Calculated properties

tetragonal Mg2ZnSeTe2 (space group I-4m2); r²SCAN; volume per atom: 29.5 Å3/atom
NiAs-type NbS (space group P63/mmc), -1% uniaxial strain along [1-100]; mBEEF; volume per atom: 15.2 Å3/atom [measured: unstrained NbS (P63/mmc): volume = 15.42 Å³/atom (diffraction)]
trigonal PbSWO6 (space group P3); rMS-RPBEl; volume per atom: 15.9 Å3/atom
orthorhombic Sn7C (space group Pmm2); SevenNet-l3i5 (machine-learned potential); volume per atom: 30.0 Å3/atom
HfH2SeS (space group C2/m); SevenNet-0+D3(BJ) (machine-learned potential); volume per atom: 16.8 Å3/atom
Sr8RuRh3 (space group Pm-3m); MACE-MPA-0 (machine-learned potential); volume per atom: 33.7 Å3/atom
cubic PdCu4Sb (space group F-43m); DFT-LDA; volume per atom: 13.2 Å3/atom
tetragonal CuInGeS4 (space group I-4), ε_biax = +2% in the (100) plane; SevenNet-l3i5 (machine-learned potential); volume per atom: 23.4 Å3/atom
rhombohedral SrTeO4 (space group R-3m); N12; volume per atom: 12.5 Å3/atom [measured: SrTeO4 (Pbcn): volume = 15.40 Å³/atom (295 K, diffraction)]
tetragonal YC2 (space group I4/mmm), -1% uniaxial strain along [110]; GGA-PBEsol; volume per atom: 13.4 Å3/atom [measured: unstrained YC2 (I4/mmm): volume = 13.95 Å³/atom (diffraction)]
tetragonal ordered Ba0.25Sr0.75NiSi (space group I4mm), at 4 GPa; HSE; volume per atom: 20.3 Å3/atom
zinc-blende GaSb (space group F-43m); optB88-vdW; volume per atom: 30.4 Å3/atom
monoclinic Sn2HfGeN4 (space group Cm); r²SCAN+D3(BJ)-ATM; volume per atom: 15.2 Å3/atom
triclinic ordered Ta0.5Nb0.5As0.5P1.5 (space group P1); HSE; volume per atom: 16.3 Å3/atom
tetragonal TaNi (space group P4/mmm); rMS-RPBEl; volume per atom: 14.0 Å3/atom
monoclinic CoPtCu10 (space group C2/m), at 3 GPa; r²SCAN; volume per atom: 11.7 Å3/atom